DFT results

Calculations on the (010) surface of ScAlN2 (space group C2/m) (7.6 Å thick layer) with PBE yield an ionization energy of 3.80 eV.
Calculations on the (11-20) surface of HfZrCN (space group R3m) (8.1 Å thick layer) with PBEsol yield a surface energy of 3.32 J/m2.
Calculations on a Va_Mo^0 center in WMoS2Te2 (space group P3m1) (24-atom simulation cell, with respect to the elemental phases) with PBE+D3(BJ) yield a defect formation energy of 4.12 eV.
Calculations on C11b tungsten disilicide with AM05 yield a volume of 13.3 Å³/atom. Experiment gives it a volume of 13.48 Å³/atom (diffraction).
Calculations on D023-ZrGa3 (space group I4/mmm) with PBE yield a volume of 17.5 Å³/atom.
Calculations on the (010) surface of γ-yttrium disilicate (5.4 Å thick layer) with PBE (remark: doubtful: it includes the strain energy of another functional's geometry) yield a surface energy of 1.00 J/m2.
Calculations on a Va_Ti^0 center in KLaTi2O6 (space group Amm2) (30-atom simulation cell, with respect to the elemental phases) with SevenNet-0+D3(BJ) (machine-learned potential) yield a defect formation energy of 14.28 eV.
With WC, we obtain for a Pt_Cu center in Cu2Al3 (space group P-3m1) (substitution level 1/12) (remark: doubtful: it includes the strain energy of another functional's geometry) a substitution energy of -2.25 eV.
With PET-MAD-S 1.6 (machine-learned potential), we obtain for I substituting for Se (site 1 of 2) in 4Hb-TaSe2 (space group P63/mmc) (1 in 24) (remark: doubtful: it includes the strain energy of another functional's geometry) a substitution energy of 0.46 eV.
Calculations on a Cd_Al center in alpha-lithium aluminate (space group R-3m) (25% Cd doping, in-plane biaxial strain of +1%, (0001) orientation (pseudocubic {111})) with B3LYP (remark: doubtful: the moment doesn't fit the electron count, so bands are partly filled on this k-mesh) yield a calculated widest gap near the Fermi level of 5.369 eV, a calculated gap between filled and empty levels of 0.000 eV, a net spin moment of the cell of 0.778 μB and a largest spin moment on one atom of 0.108 μB.
With PBE, we obtain for the (010) surface of InSn (space group C2/m) (5.7 Å film) a surface energy of 0.29 J/m2.
With PBE, we obtain for Ca2Al7GaO14 (space group P1) a density of 3.011 g/cm³, a mean distance to the nearest neighbour of 1.816 Å, a lattice constant a of 5.514 Å, a lattice constant b of 7.892 Å, a lattice constant c of 7.933 Å and a mean distance from Ga to its 4 nearest neighbours of 1.868 Å.
Calculations on Ga4SbAs3 (space group P-43m) with HSE06 yield a calculated widest gap near the Fermi level of 0.705 eV and a calculated gap between filled and empty levels of 0.705 eV. Experimentally, GaAs0.75Sb0.25 (alloy, F-43m) has a band gap of 1.08 eV (film, 300 K, photoemission).
Calculations on the (10-11) surface of CaAl2Ge2 (space group P-3m1) (9.7 Å thick layer) with PBE yield a mean distance to the nearest neighbour of 2.620 Å, a distance between the film's outermost nuclei of 9.452 Å and a shortest distance between two atoms of 2.462 Å.
Calculations on the (001) surface of LiCoAs (space group P4/nmm) (12.1 Å thick layer) with PET-OMat-S (machine-learned potential) yield a surface energy of 0.29 J/m2.
With vdW-DF2, we obtain for a sheet of CrBr3 an electron affinity of 4.55 eV.
With PBE, we obtain for BeCdSeS (space group Pmm2) a calculated widest gap near the Fermi level of 1.597 eV and a calculated gap between filled and empty levels of 1.597 eV.
Calculations on Si2GeSn (space group P-4m2) (under +2% of biaxial strain in the (001) plane) with optB86b-vdW yield a calculated gap between filled and empty levels of 0.021 eV.
Calculations on rock-salt LaSe (space group Fm-3m) with PBEsol yield a density of states within about 0.2 eV of the Fermi level of 0.607 states/eV per atom and a mean Fermi velocity of 6.720 10⁵ m/s.
Calculations on CdZn4S4Se (space group Imm2) with PBE yield a lattice constant a of 3.935 Å, a lattice constant b of 3.952 Å and a lattice constant c of 28.18 Å.
With MACE-MPA-0 (machine-learned potential), we obtain for a Nb_Mo^0 center in TiNb2MoN4 (space group P-3m1) (32-atom simulation cell, with respect to the elemental phases) a defect formation energy of -1.41 eV.
Calculations on VTaC2 (space group P4/mmm) with LDA yield a density of states within about 0.2 eV of the Fermi level of 0.511 states/eV per atom and a mean Fermi velocity of 5.119 10⁵ m/s.
With rev-vdW-DF2, we obtain for a Ta_W center in WSnSe4 (space group P-6m2) (substitution level 1/4) a substitution energy of -1.23 eV.
With r²SCAN, we obtain for W3Mo (space group R-3m) (under +1% of biaxial strain in the (0001) plane ({111} on the underlying cubic axes)) (remark: doubtful) a density of states within about 0.4 eV of the Fermi level of 0.468 states/eV per atom.
Calculations on the (0001) surface of InGaO3 (space group R-3) (9.4 Å thick layer) with PBEsol yield an ionization energy of 6.41 eV.
With PBE+D3(BJ), we obtain for the (11-20) surface of HgZnSe2 (space group P3m1) (6.3 Å thick layer) an ionization energy of 5.74 eV.
With LDA, we obtain for a Sb_Te center in CdI2-type titanium ditelluride (substitution level 1/18) a density of states within about 0.4 eV of the Fermi level of 0.502 states/eV per atom.
With PET-MAD-S 1.6 (machine-learned potential), we obtain for WRuO4 (space group Cmmm) a bulk modulus of 234 GPa.
Calculations on the (110) surface of FeNi2 (space group I4/mmm) (8.9 Å film) with LDA yield a density of states within about 0.2 eV of the Fermi level of 1.025 states/eV per atom and a largest spin moment on one atom of 2.949 μB.
Calculations on a sheet of β-GaSe (space group P63/mmc) (1 layer) with HSE06@PBE yield an ionization energy of 6.29 eV. When GaSe (phase not stated) is measured, the ionisation energy is 5.4 eV.
With PBEsol, we obtain for the (010) surface of PdNiSi2 (space group Pmn21) (16.1 Å film) a work function of 4.82 eV.
With PET-OMAD-S (machine-learned potential), we obtain for the (11-20) surface of GeSiCSn (space group P3m1) (7.5 Å thick layer) a surface energy of 1.00 J/m2.